Computed values

When InGaO3 in Pna21 is calculated with HSE06 hybrid DFT, the volume is 11.9 Å³ per atom. When InGaO3 (P63/mmc) is measured, the volume is 11.42 Å³/atom (diffraction).
We ran r2SCAN meta-GGA on AlBiSr$_2$O$_6$ in Fm$\bar{3}$m, cubic and found that its volume is 12.5 Å³ per atom.
We ran r2SCAN meta-GGA on LiRuGaSn in F-43m and found that its volume is 15.4 Å³ per atom.
We ran r2SCAN meta-GGA on MoTl$_4$O$_5$ in I$\bar{4}$, tetragonal and found that its volume is 22.5 Å³ per atom.
When Ta$_3$BiO$_9$ in Pnma, orthorhombic is calculated with r2SCAN meta-GGA, the volume is 12.2 Å³ per atom.
When rock-salt YS in Fm-3m is calculated with r2SCAN+rVV10, the volume is 20.9 Å³ per atom. In the lab, it shows a volume of 20.65 Å³/atom (diffraction).
When In$_5$Pt$_3$ in I4/mmm, tetragonal is calculated with r2SCAN meta-GGA, the volume is 20.8 Å³ per atom.
We ran r2SCAN meta-GGA on Al$_3$CoNb$_2$ in P4/mmm, tetragonal and found that its volume is 14.9 Å³ per atom.
When Li2Ca6Mg3ZrS12 in C2/m is calculated with r2SCAN+rVV10, the volume is 20.1 Å³ per atom.
We ran r2SCAN meta-GGA on Zr$_2$Sc$_6$N$_7$ in Fm$\bar{3}$m, cubic and found that its volume is 12.4 Å³ per atom.
When rosiaite-type SrSb$_2$O$_6$ is calculated with r2SCAN meta-GGA, the volume is 14.5 Å³ per atom. Experimentally, it has a volume of 14.35 Å³/atom (294 K, diffraction).
We ran r2SCAN meta-GGA on Pd11Sb2As2 in Fd-3m and found that its volume is 15.8 Å³ per atom.